DFT results

Mg1 S2 Se1 Te1 Zn3 (Pm) by GGA-PBEsol (remark: doubtful) => mean electronic relative permittivity 6.600, long-wavelength refractive index (mean over directions) 2.569
K2 Nb1 O6 Ta1 (Imm2), +2% biaxial strain in the (010) plane, other dimensions held by N12 => mean electronic relative permittivity 4.899, long-wavelength refractive index (mean over directions) 2.213; vs experiment: KTa0.5Nb0.5O3 (alloy): refractive index = 2.275 (film, at 488 nm)
cubic cadmium telluride, +3.38% shear strain between [001] and [110] by GGA-PBEsol (remark: doubtful) => mean electronic relative permittivity 9.091, mean lattice thermal conductivity at 300 K 6.438 W/(m K), mean lattice thermal conductivity at 300 K with a single isotope of each element 6.586 W/(m K), long-wavelength refractive index (mean over directions) 3.015; vs experiment: unstrained CdTe (F-43m): electronic permittivity = 7.1, thermal conductivity = 0.06 W/(cm K) (298 K, approximate value), refractive index = 2.75 (below the absorption edge)
Al2 Cu1 I1 Se3 (Cm), at 8 GPa by GGA-PBEsol (remark: doubtful) => mean electronic relative permittivity 7.470, long-wavelength refractive index (mean over directions) 2.733
Al1 In1 Mg1 Se4 (I4̄) by r2SCAN+D3(BJ) => mean electronic relative permittivity 5.326, long-wavelength refractive index (mean over directions) 2.308, birefringence (extraordinary less ordinary index) 0.038
Fr1 O4 Rb2 Ta1 (I4̄2m) by r²SCAN => mean electronic relative permittivity 2.716, long-wavelength refractive index (mean over directions) 1.648, birefringence (extraordinary less ordinary index) -0.003
Au2 Lu1 O6 Sc1 (P2/m), on the lattice of ScGaAu2O6 by r²SCAN (remark: doubtful) => mean electronic relative permittivity 6.176, long-wavelength refractive index (mean over directions) 2.485
Ca1 Ge1 Se2 (R3̄m) by GGA-PBEsol (remark: doubtful) => mean electronic relative permittivity 10.77, long-wavelength refractive index (mean over directions) 3.282
S2 Te1 Zn3 (I4̄m2) by GGA-PBEsol (remark: doubtful) => mean electronic relative permittivity 7.281, mean lattice thermal conductivity at 300 K 12.12 W/(m K), lattice thermal conductivity across the c axis at 300 K 14.11 W/(m K), mean lattice thermal conductivity at 300 K with a single isotope of each element 12.84 W/(m K), long-wavelength refractive index (mean over directions) 2.698
Al1 La1 Li2 Te4 (P2/m) by r2SCAN+D3(BJ) (remark: doubtful) => mean electronic relative permittivity 8.923, long-wavelength refractive index (mean over directions) 2.987
Bi2 O1 Se2 (Cmc2₁) by r2SCAN+D3(BJ)-ATM => mean electronic relative permittivity 11.86, long-wavelength refractive index (mean over directions) 3.444
Br1 Cl3 Cs1 O1 V1 (P1), -2% biaxial strain in the (100) plane by r²SCAN (remark: doubtful) => mean electronic relative permittivity 3.358, long-wavelength refractive index (mean over directions) 1.832
Na2 Sb1 Te4 Y1 (P2/m), on the lattice of Na2LaSbTe4 by r2SCAN+D3(BJ)-ATM => mean electronic relative permittivity 9.374, long-wavelength refractive index (mean over directions) 3.062
Ag1 Al1 Ge1 S2 Se2 (C2) by r²SCAN => mean electronic relative permittivity 6.270, long-wavelength refractive index (mean over directions) 2.504
Ca1 Mg1 P4 Si2 (I4̄) by r²SCAN => mean electronic relative permittivity 8.514, long-wavelength refractive index (mean over directions) 2.918
Au1 Cs1 P1 Rb1 (P2₁/m) by GGA-PBEsol (remark: doubtful) => mean electronic relative permittivity 7.166, long-wavelength refractive index (mean over directions) 2.677